Computed values

| Compound | Space group | System | Theory | Remark | Result | experiment |
|---|---|---|---|---|---|---|
| Sc3Zn2Cd | P4/mmm | in the Sc3Zn2In lattice | r²SCAN | - | mean NN distance 2.920 Å; mean bond length between the Cd site and its 14 nearest neighbours 3.234 Å | - |
| chalcopyrite silver indium selenide | - | - | HSE06 | - | mean atomic volume 28.3 A^3/atom | volume 27.00 Å³/atom (diffraction) |
| Cu3NbS3Se | R3m | - | evGW0@r2SCAN | - | computed VBM–CBM gap 2.67 eV | - |
| PbAl2ZrO6 | P-3m1 | - | r2SCAN+rVV10 | - | electron band mass 1.55 mₑ | - |
| MoMn5 | C2/m | - | vdW-DF-cx | - | total magnetic moment per atom 0.78 μB/atom | - |
| KAuSe | Cmcm | - | HSE12s | - | computed VBM–CBM gap 2.78 eV | - |
| NbOBr2 | C2 | - | PBEsol | doubtful: it includes the strain energy of another functional's geometry | ΔE_f -1.71 eV per atom | - |
| SrCaY2Au4Zn4 | C2/m | (001) biaxial strain, ε = +2.4% | r2SCAN+D3(BJ)-ATM | doubtful: the average over energy may be far from the value at the Fermi level itself, and can even change the other way | N(E) within ~0.4 eV of E_F 0.581 states/eV per atom | - |
| ScMgPd6 | P4/mmm | - | r²SCAN | - | phonon-limited basal-plane resistivity at 300 K 14.79 μΩ-cm; phonon-induced electrical resistivity in the c direction at 300 K 16.30 μΩ-cm; electron-phonon coupling constant λ 0.339; electron mean free path (EMFP) at 300 K 9.279 nm | - |
| InGaSTe | Pm | - | PBEsol | - | computed VBM–CBM gap 0.76 eV | - |
| ordered In0.25Ga0.75As | Pm | - | PBEsol | - | ΔE_f -0.26 eV per atom | - |
| MgAg2Al2 | C2/m | at 1.5 GPa | r²SCAN | - | cell parameter a 13.19 Å; length of lattice vector b 4.437 Å; lattice parameter c 2.995 Å; crystallographic density D_x 5.704 g/cc; mean NN distance 2.711 Å; minimum first-shell coordination distance d_min of Ag 2.642 Å | - |
| MgIn2S2Te2 | C2 | - | r²SCAN | - | highest phonon frequency at q = 0 for the cell used in the calculation 317.4 cm^-1 | - |
| Cu2MgSiTe4 | I-42m | - | WC | - | computed VBM–CBM gap 0.65 eV | - |
| BaSrIn2Al2 | P4mm | - | r²SCAN | - | mean atomic volume 30.1 A^3/atom | - |
| Zr4CN | Cmmm | - | r²SCAN | - | ΔE_f -1.06 eV per atom | - |